Calculated properties

1. Ag2HgCl2Br2 [C2], [001], [010] shear strain component = +3.38%: SCAN computed lowest direct bandgap 1.481 eV
2. Mg2InRu3Ir3Sn3 [Imm2]: PBEsol polycrystalline longitudinal elastic wave velocity vl 5.117 km/s, transverse acoustic velocity vT in polycrystalline form 2.820 km/s, Debye temperature derived from elastic moduli 373.6 K
3. HfPt2Cu [I4/mmm]: vdW-DF3-opt2 density of states N(E) averaged over approximately EF ± 0.2 eV 0.363 states/eV per atom, mean magnitude of the group velocity on the Fermi surface 5.818 10⁵ m/s
4. VCoSi [P-62m]: HSE06 (remark: doubtful: it includes the strain energy of another functional's geometry) E_f -0.54 eV per atom
5. NaKF2 [R-3m]: PBEsol+D3(BJ) E_f -2.93 eV per atom
6. Li2ThGeSe3S [Pm]: PBEsol computed energy band gap 1.01 eV
7. BiTeSe [C2/m]: r2SCAN (remark: doubtful: the cells may differ in a second way, such as a distortion that only some of them made, so their differences needn't come from the stated change) average distance from the Bi site to its 6 nearest neighbors 3.144 angstrom
8. Ni2AgSb [Fm-3m]: BEEF-vdW lowest zone-centre optic mode frequency (negative when imaginary) 123.8 cm⁻¹
9. LaCu3Al2 [P6/mmm]: r2SCAN E_f -0.32 eV per atom
10. MgNbCu4 [F-43m]: r2SCAN mean atomic volume 13.7 Å^3/atom
11. ordered Ta0.5Nb0.5CoSi [P-4m2], biaxially strained by -0.75% in the (001) plane: r2SCAN unit cell dimension a 3.927 angstrom, unit-cell edge length c 5.627 angstrom, D_calc 8.573 g/cc, mean nearest-neighbor separation 2.415 angstrom, min. Ta–1NN distance 2.416 angstrom, longest Ta bond length in the first coordination shell 2.416 angstrom
12. Gd2Si2O7 [C2/m], biaxially strained by +0.75% in the (100) plane: PBEsol longest O bond length in the first coordination shell 1.644 angstrom, out-of-plane strain ε⊥ for the (100) orientation -0.655 %
13. Pt5Au [P4/mmm]: TPSS (remark: doubtful: it includes the strain energy of another functional's geometry) E_f 0.02 eV per atom
14. MgLa2SnO6 [R-3]: r2SCAN lowest zone-centre optic mode frequency (negative when imaginary) -29.35 cm⁻¹, mean clamped-ion dielectric constant 4.280, long-wavelength refractive index n∞ averaged over polarisation directions 2.069, optical anisotropy Δn (ne − no) -0.076
15. LaPt2CuSi2 [P-3m1]: HSE06 computed energy band gap 0.00 eV
16. LaCu2Ga3 [P6/mmm], biaxially strained by -1.6% in the (10-10) plane: PET-OMat-S (machine-learned potential) strain energy 5.260 meV per atom, ⟨σ∥⟩ (tension positive) -3.014 GPa
17. LaCoAl5 [P4/mmm], under 1.5 GPa pressure: HSE06 computed energy band gap 0.00 eV
18. KAlS2 [C2]: vdW-DF3-opt2 E_f -1.38 eV per atom
19. Cs2TeCl4I2 [I4/m]: r²SCAN-L average electron effective mass 0.42 m0
20. ordered Mg0.5Hg0.25Zn0.25Se [P3m1]: PBEsol (remark: doubtful) directionally averaged lattice thermal conductivity κL at 300 K 2.486 W m⁻¹ K⁻¹, κph(300 K) perpendicular to the c axis 3.150 W m⁻¹ K⁻¹, c-axis component of the lattice thermal conductivity tensor at 300 K 1.159 W m⁻¹ K⁻¹, κl,avg (300 K, no isotope scattering) 2.555 W m⁻¹ K⁻¹
21. zircon-type LuPO4, under 6 GPa pressure: optB88-vdW computed lowest direct bandgap 6.237 eV; vs measured: LuPO4 (I41/amd) at ambient pressure: band gap = 8.27 eV (approximate)
22. PbGe2 [P-3m1]: PBEsol (remark: doubtful: two programs disagree under PBEsol; metallic, and in good metals electrons carry most of the heat; the lattice part leaves out scattering by electrons, so may be too high) c-axis component of the lattice thermal conductivity tensor at 300 K 4.621 W m⁻¹ K⁻¹
23. LiScNiGe [F-43m]: MACE-MPA-0+D3(BJ) (machine-learned potential) (remark: without LO-TO splitting) highest phonon wavenumber at q = 0 (without LO–TO splitting) 458 cm⁻¹
24. HgSnAsSb [I212121]: PET-OMAD-S (machine-learned potential) GH 18.01 GPa, modulus of elasticity (Hill average) 47.86 GPa, Poisson's ratio νH in the Hill approximation 0.329, polycrystalline longitudinal elastic wave velocity vl 3.199 km/s, transverse acoustic velocity vT in polycrystalline form 1.617 km/s, Debye temperature derived from elastic moduli 171.6 K
25. NiAs-type SnCu [P63/mmc]: BEEF-vdW mean atomic volume 19.9 Å^3/atom; vs measured: volume = 19.33 Å³/atom (diffraction)
26. SrAg2Se2 [P-3m1], using the SrAg2S2 cell parameters: r2SCAN mean nearest-neighbor separation 2.728 angstrom, average distance from the Se site to its 7 nearest neighbors 2.805 angstrom
27. pseudocubic Si3P4 [P-43m]: PET-OMAD-S (machine-learned potential) E_f -0.13 eV per atom
28. Zr3Rh2AuAl3 [P-62m]: SCAN computed energy band gap 0.00 eV
29. NbRu2Cu [P4/mmm]: HSE06 E_f -0.12 eV per atom
30. V2MoTe6 [C2/m]: optB86b-vdW (remark: doubtful: it includes the strain energy of another functional's geometry) E_f -0.29 eV per atom
31. SrTlB2O6 [R-3]: LDA computed energy band gap 0.00 eV
32. CuAlS2 [P-4m2], under 9 GPa pressure: PBEsol lowest zone-centre optic mode frequency (negative when imaginary) 78.03 cm⁻¹, directionally averaged lattice thermal conductivity κL at 300 K 8.432 W m⁻¹ K⁻¹, κph(300 K) perpendicular to the c axis 9.216 W m⁻¹ K⁻¹, κl,avg (300 K, no isotope scattering) 8.516 W m⁻¹ K⁻¹